Simulation summary

HfSn₃S₇Se (Pm, monoclinic)
functional: B3LYP
remark: doubtful: the step to a band edge, which was taken from another method's bands, may not hold here
calculated band gap: 0.95 eV

GeSi7 (P-43m), -1.5% biaxial strain in the (001) plane
functional: GW (G₀W₀@PBE)
calculated band gap: 0.72 eV

In₄Al₂P₃As₃ (Pmm2, orthorhombic), -3% (001) biaxial strain, out-of-plane dimension fixed
functional: HSE06@PBE
calculated band gap: 1.70 eV

magnesium cadmium zinc sulfide MgCdZn₂S₄ (P3m1, trigonal), under uniaxial strain of +1.5% in the [11-20] direction, other dimensions fixed
functional: PBE+D3(BJ)
calculated band gap: 1.76 eV

lanthanum cerium oxide LaCeO₃ (P3m1, trigonal)
functional: DFT-PBEsol
remark: doubtful: the gap is so narrow that the bands may be crossed or inverted
calculated band gap: 0.04 eV

Ga₄AsP₃ (P-43m, cubic), under uniaxial strain of +2.4% in the [110] direction, other dimensions fixed
functional: HSE06@PBE
calculated band gap: 1.69 eV
expt.: GaP0.75As0.25 (alloy, F-43m): band gap = 2.12 eV (300 K, indirect, single-crystal epitaxial film, optical measurement)

potassium scandium lead oxide KScPb₂O₆ (Amm2, orthorhombic), at 8 gigapascals
functional: PW91
calculated band gap: 0.00 eV

Nb3Au (Pm-3n), -3% uniaxial strain along [111]
functional: DFT-PBEsol
calculated band gap: 0.00 eV
expt.: unstrained Nb3Au (Pm-3n): band gap = 0 eV (a metal, no gap)

palladium rhodium oxide PdRh₂O₄ (Fd-3m, cubic), constrained to the CuRh₂O₄ lattice
functional: DFT-PBEsol
calculated band gap: 0.00 eV

gallium sulfide Ga₂S₃ (P6₁, hexagonal), at 2 gigapascals
functional: PBE0@PBE
calculated band gap: 3.78 eV
expt.: Ga2S3 (Cc) at ambient pressure: band gap = 2.8 eV

magnesium mercury oxide Mg₃HgO₄ (Cmmm, orthorhombic), -1.5% biaxial strain parallel to (100)
functional: AM05
calculated band gap: 0.79 eV

WSSe (P-3m1, trigonal), -1.2% biaxial strain parallel to (0001)
functional: HSE06@PBE
calculated band gap: 1.18 eV
expt.: WSSe (P3m1): optical gap = 1.84 eV (film, 1 layer, photoluminescence band centre)

magnesite (MgCO₃) (R-3c, rhombohedral)
functional: optB88-vdW
calculated band gap: 4.92 eV

BaZnF₂Cl₂ (R-3m, rhombohedral)
functional: DFT (LDA)
calculated band gap: 3.12 eV

HfTiS₂Se₂, isolated sheet, uniaxially strained by +1.6% along a shortest lattice vector
functional: PBEsol+SOC
calculated band gap: 0.00 eV

scandium gallium nitride ScGa₂N₃ (P3m1, trigonal)
functional: DFT-PBEsol
calculated band gap: 1.85 eV

α-quartz SiO2 (P3221)
functional: PBE0
calculated band gap: 8.27 eV
expt.: band gap = 8.6 eV (XPS valence edge plus core-level electron energy loss onset)

Pd-Ni-Ga-Ag compound PdNiGaAg (Cm, monoclinic)
functional: DFT (LDA)
calculated band gap: 0.00 eV

beta-Ga₂O₃ (C2/m, monoclinic), +3% biaxial strain parallel to (001)
functional: revPBE
calculated band gap: 1.91 eV
expt.: unstrained Ga2O3 (monoclinic, C2/m): band gap = 4.9 eV

Cd₂ZnS₂Se (P3m1, trigonal), +2.25% biaxial strain parallel to (0001)
functional: GLLB-SC
calculated band gap: 1.75 eV

AgGa2 (I4/mmm)
functional: revPBE
calculated band gap: 0.00 eV

Au-Ag compound Au₅Ag (P2/m, monoclinic), +2.4% (001) biaxial strain, out-of-plane dimension fixed
functional: DFT-PBEsol
calculated band gap: 0.00 eV

lithium gold sulfide LiAuS₂ (P-1, triclinic), P-1 chemical order, 46% hetero-pairs
functional: HSE06@PBE
calculated band gap: 1.01 eV

rock-salt HfN (Fm-3m, cubic), +3.6% (111) biaxial strain, out-of-plane dimension fixed
functional: DFT-PBE
calculated band gap: 0.00 eV
expt.: unstrained HfN (Fm-3m): band gap = 0 eV (a metal, no gap)